Simulation summary

Ag$_2$HgGeTe$_4$ (I-4) | DFT-HSE06 | calculated direct band gap: 0.55 eV | calculated band gap in the presence of spin-orbit coupling: 0.28 eV
Mg$_4$CdTe$_5$ (P3m1) | DFT-HSE06 | calculated direct band gap: 2.44 eV | density: 4.13 g/cm^3 | E$_{compound}$ − E$_{competing}$ phases: 2 meV/atom
Cd2OS (I-42d) | DFT-HSE06 | calculated direct band gap: 1.32 eV
Nd$_4$Au$_2$O$_9$ (Pbcn), spin-paired calculation | DFT-r2SCAN (remark: 4f levels left out) | calculated direct band gap: 2.46 eV
Cu$_2$CdSnTe$_2$Se$_2$ (C2) | DFT-HSE06 | calculated direct band gap: 0.73 eV | density: 5.80 g/cm^3 | E$_{compound}$ − E$_{competing}$ phases: 10 meV/atom
CaMgF4 (C2/c) | DFT-HSE06 | calculated direct band gap: 9.43 eV
Pb$_2$PtO$_4$ (P4$_2$/mbc) | DFT-HSE06 | calculated direct band gap: 1.88 eV | density: 9.55 g/cm^3 | E$_{compound}$ − E$_{competing}$ phases: -23 meV/atom
Ca2Bi2Se5 (P-3m1) | DFT-HSE06 | calculated direct band gap: 1.86 eV | density: 5.64 g/cm^3 | E$_{compound}$ − E$_{competing}$ phases: 13 meV/atom
GeSiTe$_3$ (R3) | DFT-HSE06 | calculated direct band gap: 1.46 eV
alpha-Bi$_2$Te$_3$ | DFT-HSE06 | calculated direct band gap: 1.16 eV | calculated band gap in the presence of spin-orbit coupling: 0.09 eV | density: 7.31 g/cm^3 | E$_{compound}$ − E$_{competing}$ phases: -59 meV/atom [expt.: smallest direct gap = 0.18 eV, band gap = 0.15 eV (rhombohedral tetradymite, spectroscopy), density = 7.5 g/cm³ (solid at its melting point)]
La$_3$GaSe$_6$ (Cmc2$_1$) | DFT-HSE06 | calculated direct band gap: 2.55 eV | density: 5.39 g/cm^3 | E$_{compound}$ − E$_{competing}$ phases: -4 meV/atom
ZnInAsTe (I212121) | DFT-HSE06 | calculated direct band gap: 1.10 eV | calculated band gap in the presence of spin-orbit coupling: 0.89 eV
Cu$_2$CdGeTe$_2$S$_2$ (C2) | DFT-HSE06 | calculated direct band gap: 1.05 eV
CuGa$_3$As$_2$Se$_2$ (P-4m2) | DFT-HSE06 | calculated direct band gap: 0.97 eV
MgSeO$_4$ (Cmcm) | DFT-HSE06 | calculated direct band gap: 5.48 eV
Sc$_2$MoO$_6$ (P4$_2$/mnm) | DFT-HSE06 | calculated direct band gap: 3.10 eV
HfZr$_2$N$_4$ (Cmcm) | DFT-HSE06 | calculated direct band gap: 0.99 eV | calculated band gap in the presence of spin-orbit coupling: 0.75 eV | density: 8.21 g/cm^3 | E$_{compound}$ − E$_{competing}$ phases: 55 meV/atom
NaCrSe$_2$ (R-3m) | DFT-HSE06 | calculated direct band gap: 2.07 eV
LaWBO$_6$ (P2$_1$) | DFT-HSE06 | calculated direct band gap: 5.89 eV | density: 6.18 g/cm^3 | E$_{compound}$ − E$_{competing}$ phases: 13 meV/atom
SrCaYRuO$_6$ (Pc) | DFT-HSE06 | calculated direct band gap: 2.66 eV
SrIn$_2$O$_4$ (Fd-3m) | DFT-HSE06 | calculated direct band gap: 3.31 eV [expt.: SrIn2O4 (orthorhombic, Pnma): band gap = 3.8 eV (powder, UV-vis diffuse reflectance)]
LaAuO3 (Pbcm) | DFT-HSE06 | calculated direct band gap: 3.58 eV | density: 8.46 g/cm^3 | E$_{compound}$ − E$_{competing}$ phases: -54 meV/atom
palmierite-type Sr$_3$V$_2$O$_8$ | r2SCANh | calculated direct band gap: 5.23 eV | density: 4.51 g/cm^3 | E$_{compound}$ − E$_{competing}$ phases: -84 meV/atom [expt.: band gap = 3.45 eV (powder, 295 K, UV-visible diffuse reflectance)]
Sr$_2$OSe (Pmmn) | DFT-HSE06 | calculated direct band gap: 3.21 eV | density: 4.55 g/cm^3 | E$_{compound}$ − E$_{competing}$ phases: 43 meV/atom